Computed values

[r²SCAN] GaSc₃C (No. 221): density = 4.04 g/cm³, energy above competing phases = -155 meV/atom, cohesive energy = 5.29 eV/atom, states at Fermi level = 0.07 per eV per atom
[r²SCAN+U] Pr2NiMnO6 (P21/c): volume = 11.6 Å³/atom
[GGA-PBE] tetragonal cerium orthoniobate: volume = 14.0 Å³/atom [experimental value: CeNbO4 (C2/c): volume 13.52 Å³/atom (diffraction)]
[r²SCAN] CuCd2(PO4)2 (P-1): magnetic moment = 0.00 μB/atom
[r²SCAN] Sn₃Pt₂PdLu₃ (No. 189): density = 12.25 g/cm³, energy above competing phases = -5 meV/atom, cohesive energy = 5.31 eV/atom, states at Fermi level = 0.37 per eV per atom
[r²SCAN] ZnGe₂P₂ (No. 1): volume = 20.5 Å³/atom
[r²SCAN] Mo₂ScCuO₈ (No. 12): formation energy = -2.26 eV/atom
[r²SCAN+rVV10] CoKSe₂ (No. 122): density = 4.31 g/cm³, energy above competing phases = 77 meV/atom, cohesive energy = 3.51 eV/atom, states at Fermi level = 0.08 per eV per atom
[r²SCAN] MnAcGe (No. 194): magnetic moment = 0.00 μB/atom
[r²SCAN] PbOsSc₂ (No. 123): volume = 20.8 Å³/atom
[r²SCAN] AgFeS₂ (silver iron disulfide) (No. 160): largest atomic moment = 3.37 μB, magnetisation = 0.00 T
[DD-r²SCANH with spin-orbit coupling] Mg₃TeO₆ (magnesium orthotellurate) (No. 148): excess of the least direct gap over the band gap by DD-r2SCANH = 0.22 eV
[r²SCAN] CdMgO₂ (No. 123): magnetic moment = 0.00 μB/atom
[r²SCAN+U] MnNb2O6 (C2/m): largest atomic moment = 4.19 μB, magnetisation = 0.00 T, lead of parallel spins over the best other order = -2 meV per magnetic atom
[r²SCAN] Pd₂BaAs₂ (No. 139): shear modulus = 35 GPa, Young's modulus = 93 GPa
[r²SCAN] W₂FeO₆ (No. 136): density = 8.76 g/cm³, energy above competing phases = 42 meV/atom, cohesive energy = 6.22 eV/atom
[r²SCAN] double perovskite barium yttrium niobate: volume = 15.1 Å³/atom [experimental value: volume 14.99 Å³/atom (diffraction)]
[r²SCAN] Rb₂CaC₂O₆ (No. 166): volume = 14.7 Å³/atom
[GGA-PBEsol] ZrH (P4/nmm): volume = 12.8 Å³/atom [experimental value: ZrH (P42/mmc): volume 13.01 Å³/atom (diffraction)]
[r²SCAN] NbPa₃S₄ (No. 221): bulk modulus = 135 GPa
[GGA-PBE] SrZn2Sb2 (P-3m1): calculated band gap = 0.00 eV [experimental value: band gap 0.27 eV (polycrystal, thermal gap from the Seebeck maximum)]
[GGA-PBE] Tl₃AlF₆ (thallium hexafluoroaluminate) (No. 87): magnetic moment = 0.00 μB/atom
[r²SCAN] ZnCo₂Fe₂ (No. 166): density = 8.38 g/cm³, cohesive energy = 4.13 eV/atom, states at Fermi level = 0.501 per eV per atom
[r²SCAN+D4] IrO₂F₃ (No. 12): calculated least direct gap = 1.54 eV
[r²SCAN+rVV10] LuTlF₆ (No. 187): formation energy = -3.17 eV/atom
[r²SCAN+U] V₄AlLiO₆ (No. 5): formation energy = -2.39 eV/atom
[r²SCAN] FeRhS4 (P21/c): largest atomic moment = 0.49 μB, magnetisation = 0.12 T, size of the spin polarisation at Fermi level = 71 %, lead of parallel spins over the best other order = 12 meV per magnetic atom
[GGA-PBE] La₄O₄Se₃ (No. 38): volume = 21.4 Å³/atom [experimental value: volume 21.19 Å³/atom (diffraction)]
[r²SCAN] LuSbO₄ (No. 15): density = 8.34 g/cm³, cohesive energy = 5.60 eV/atom
[r²SCAN] OsNb (No. 221): density = 14.71 g/cm³, energy above competing phases = 92 meV/atom, cohesive energy = 7.43 eV/atom, states at Fermi level = 1.03 per eV per atom
[r²SCAN] CuYS₂ (No. 62): density = 4.34 g/cm³, energy above competing phases = -8 meV/atom, cohesive energy = 5.08 eV/atom
[HSE06] MgCaBaTe₂Se (No. 63): calculated band gap = 2.28 eV